Simulation summary

DFT (LDA) run on ordered GeSe0.5S0.5 [No. 26], +2.4% biaxial (001) strain at constant perpendicular cell length finished: theoretical energy gap = 1.10 eV [observed: unstrained GeSe0.5S0.5 (alloy, Pnma): band gap 1.38 eV (polarised absorption and photoreflectance)]
GFN1-xTB (tight binding) run on AlB3N4 [Pmm2], at 3 GPa finished: theoretical energy gap = 0.43 eV
DFT-PBE run on Al3As2Bi [No. 156], cell parameters taken from Al3As2Sb finished: theoretical energy gap = 0.00 eV
DFT-PBE run on ScGaO3 [R32], on the lattice of InGaO3 finished: theoretical energy gap = 3.13 eV
DFT-PBE run on PbZn2PAs [No. 99] (remark: doubtful: the gap is so narrow that the bands may be crossed or inverted) finished: theoretical energy gap = 0.07 eV
DFT-PBEsol run on Ga5P2As2Sb [Cm], -1.5% biaxial strain in the (001) plane finished: theoretical energy gap = 0.54 eV
DFT-PBE run on Ti2S3Se, sheet finished: theoretical energy gap = 0.48 eV
PBE0 run on Cu2O [Pn-3m], +1% uniaxial strain along [111] finished: theoretical energy gap = 2.62 eV [observed: unstrained Cu2O (cubic, Pn-3m): band gap 2.17 eV (298 K)]